First-principles data

We ran DFT-PBE on cubic Mn3Ga [Fm-3m] (+1% biaxial strain in the (001) plane) (remark: not the ground state) and found that its magnetic moment per atom is 0.98 μB/atom. In experiments on Mn3Ga (cubic D0_3, Fm-3m), the saturation moment per atom is 0.133 μB (film, 300 K, on V-buffered MgO, possible atomic disorder).

When CrFeBi₂ [#164] is calculated with optB88-vdW, the magnetic moment per atom is 1.08 μB/atom.

When Au₂CoSiO₄ [#7] is calculated with DFT (r2SCAN), the magnetic moment per atom is 0.38 μB/atom.

When LaMn₂Si₂ [#139] (under biaxial strain of +1.5% in the (001) plane) is calculated with DFT-PBEsol, the magnetic moment per atom is 0.68 μB/atom. In experiments on LaMn2Si2 (I4/mmm), the net moment is 0.688 μB/atom (give or take 0.08, the ferromagnetic component of a canted order, at 3 K, by neutron diffraction, on a powder).